SnMoW (space group No. 139), neutral tungsten monovacancy, 30-site supercell, all Δμ = 0 relative to the elemental phases by HSE (remark: doubtful: it includes the strain energy of another functional's geometry) => formation energy 4.23 eV
LaAu3Ge (space group P1) by optPBE-vdW => density of states within about 0.4 eV of the Fermi level 0.444 states/eV per atom
Pd2Nb3(101) (space group No. 139), 11.0 Å thin film by HSE (remark: doubtful: it includes the strain energy of another functional's geometry) => surface energy 2.41 J/m2
YAl (space group Pm-3m) by WC => density of states within about 0.4 eV of the Fermi level 0.457 states/eV per atom
CaSnBr4 (space group C2/m), neutral Ca vacancy, 36-atom cell by r2SCAN0 (remark: doubtful) => calculated widest gap near the Fermi level 1.937 eV
CoSmGe (space group No. 62) by PBEsol+DMFT => largest lasting moment of a d shell in the paramagnet 0.188 μB, largest instantaneous moment of a d shell 1.448 μB, mass enhancement of the quasiparticles 1.343
TbLiSe2(10-10) (space group No. 166), 3.5 Å thin film by GGA-PBEsol => net magnetic moment 1.50 μB/atom
Ti6In2N (space group P4/mmm) by HSE => density of states within about 0.4 eV of the Fermi level 0.781 states/eV per atom
PtNiVSi3 (space group No. 24) by PBEsol+DMFT => largest lasting moment of a d shell in the paramagnet 0.750 μB, largest instantaneous moment of a d shell 2.033 μB, mass enhancement of the quasiparticles 1.503
LaLuO3 (space group P3m1), (11-20) surface, 3.7 Å film by r²SCAN => ionization energy 4.67 eV
iron(III) arsenate (space group No. 2), cobalt on the iron site, substituted fraction x = 1/10 by GGA-PBEsol => net spin moment of the cell 1 μB, largest spin moment on one atom 3.731 μB
Cu4Pd(010) (space group No. 12), 7.3 Å thin film by DFT-LDA => density of states within about 0.2 eV of the Fermi level 0.331 states/eV per atom
CrPd3Au2 (space group P2/m), V substituting for Cr, 1 in 4 by GGA-PBEsol => substitution energy -0.77 eV
Ga2IrSc (space group No. 11) by GGA-PBEsol => volume 16.4 Å³/atom
Sn2CaS5(010) (space group No. 2), 12.8 Å thin film by HSE => mean distance to the nearest neighbour 2.437 Å, distance between the film's outermost nuclei 12.72 Å, shortest distance between two atoms 2.308 Å
ZnPdRhY(110) (space group No. 216), 11.4 Å thin film by GGA-PBEsol => surface energy 1.25 J/m2
Al6CuTa (space group No. 123), neutral antisite aluminum on the tantalum sublattice, 32-site supercell, all Δμ = 0 relative to the elemental phases by r2SCAN+SOC => formation energy 0.79 eV
AuSn5P4 (space group I4/mmm) by r2SCAN+SOC => density of states within about 0.2 eV of the Fermi level 0.381 states/eV per atom
KTaO3 (space group C2/c) by HSE => calculated smallest direct gap 5.042 eV; vs experimental value: KTaO3 (Pm-3m): smallest direct gap 4.35 eV (single crystal, spectroscopic ellipsometry)
HfBi2CaO6 (space group No. 146), mercury on the bismuth site (site 2 of 2), substituted fraction x = 1/6 by r²SCAN => net spin moment of the cell 1 μB, largest spin moment on one atom 0.184 μB
Na3CoO2 (space group P42/mnm), (100) surface, 9.3 Å film by HSE => ionization energy 3.44 eV
TlLaSeTe (space group No. 160) by GGA-PBEsol => bulk modulus 35 GPa
Pt17SnW9 (space group No. 44) by r²SCAN => density of states within about 0.4 eV of the Fermi level 0.528 states/eV per atom
full-Heusler Co2FeGe by PBEsol+DMFT => largest lasting moment of a d shell in the paramagnet 2.572 μB, largest instantaneous moment of a d shell 2.760 μB